First-principles data

VMnCo4Si2 (R-3m)
functional: r2SCAN meta-GGA
volume: 11.1 Å³/atom

Ba5Sr2Au4 (C2/m)
functional: r2SCAN meta-GGA
volume: 39.7 Å³/atom

NbAsSe5 (P21/m)
functional: r²SCAN+rVV10
volume: 22.9 Å³/atom

RbScPuBr6 (P-31c)
functional: r²SCAN+U
volume: 38.9 Å³/atom

K2BiGaI6 (R3)
functional: r²SCAN+rVV10
volume: 43.3 Å³/atom

Ni2IrS4 (Imma)
functional: r2SCAN meta-GGA
volume: 15.8 Å³/atom

Ag3ScF6 (P6322)
functional: r2SCAN meta-GGA
volume: 15.3 Å³/atom

TiSnF6 (C2/c)
functional: r2SCAN meta-GGA
volume: 14.7 Å³/atom

KMn2Cl6 (C2/m)
functional: r²SCAN+U+rVV10
volume: 26.5 Å³/atom

EuNi9Ge4 (I4/mcm)
functional: r2SCAN meta-GGA
volume: 13.0 Å³/atom

C2H9ClFeN3O3S (P-1)
functional: r²SCAN+rVV10
volume: 10.6 Å³/atom
experiment: volume 11.19 Å³/atom (153 K, diffraction)

K2Hg3IrO6 (C2/m)
functional: r2SCAN meta-GGA
volume: 15.7 Å³/atom

TiCo3H (Pm-3m)
functional: r2SCAN meta-GGA
volume: 9.4 Å³/atom

Cu3Zn(OH)6Cl2 (P-3m1)
functional: r²SCAN+U+rVV10
volume: 10.7 Å³/atom
experiment: Cu3Zn(OH)6Cl2 (R-3m): volume 10.51 Å³/atom (130 K, diffraction)

KNpGeO5 (C2/c)
functional: r²SCAN+U
volume: 15.7 Å³/atom

CeIn2WO8 (Cmmm)
functional: r2SCAN meta-GGA
volume: 13.1 Å³/atom